DFT results

BaSe3 (C2/m, monoclinic) | rev-vdW-DF2 | average volume per atom 30.0 Å³/atom [observed: BaSe3 (P-421m): volume = 28.15 Å³/atom (diffraction)]
AlGaBSb3 (Imm2, orthorhombic) | HSE06 | average volume per atom 25.1 Å³/atom
Be2Cd2MgTe5 (I-4m2, tetragonal) | PBEsol | average volume per atom 28.8 Å³/atom
LiBaBSe3 (C2/m, monoclinic), pressurized to 6 GPa | HSE06 | average volume per atom 21.7 Å³/atom
CuZn2CoMg2 (C2/m, monoclinic) | r²SCAN | average volume per atom 14.4 Å³/atom
2H delafossite CuYO2, +0.5% biaxial strain parallel to (0001) | AM05 | average volume per atom 15.3 Å³/atom
HgNiRhSc (F-43m, cubic) | HSEsol | average volume per atom 15.3 Å³/atom
2H-AlCuO2 (P63/mmc, hexagonal), -0.8% biaxial strain parallel to (10-10) | r²SCAN | average volume per atom 9.8 Å³/atom [observed: unstrained AlCuO2 (P63/mmc): volume = 9.99 Å³/atom (diffraction)]